* Ta₅Fe (Cmmm): PBEsol Debye characteristic temperature from elastic data 286.5 K
* FrLuSe₂ (P6₃/mmc): PBEsol electron effective mass 0.42 m_0
* TiRu₃ (Pm3̄m): PBEsol (remark: without LO-TO splitting) highest-frequency Γ mode without LO–TO splitting 240 1/cm
* YZr₃ (Pmm2): sX-LDA (remark: doubtful: the average over energy may be far from the value at the Fermi level itself, and can even change the other way) average DOS within approximately ±0.2 eV of the Fermi level 0.723 states/eV per atom, average electron speed at the Fermi level 3.118 10⁵ m/s
* HfNiAl₅ (P4/mmm): PET-OMat-S (machine-learned potential) bulk modulus 107 GPa
* Mg₂Er (Fd3̄m): SevenNet-l3i5 (machine-learned potential) min. optical phonon freq. at Γ (imag. as negative) 62.54 1/cm
* BaAl2S4 (I422): SG4 Voigt–Reuss–Hill shear modulus 20.90 GPa, VRH-averaged elastic modulus E 52.41 GPa, elastic constant C11 57.38 GPa, elastic constant C12 17.69 GPa, elastic constant C13 18.31 GPa
* In2S3 (R-3m): r²SCAN+rVV10 atomic volume 22.4 Å³/atom [expt.: In2S3 (R-3c): volume = 21.83 Å³/atom (diffraction)]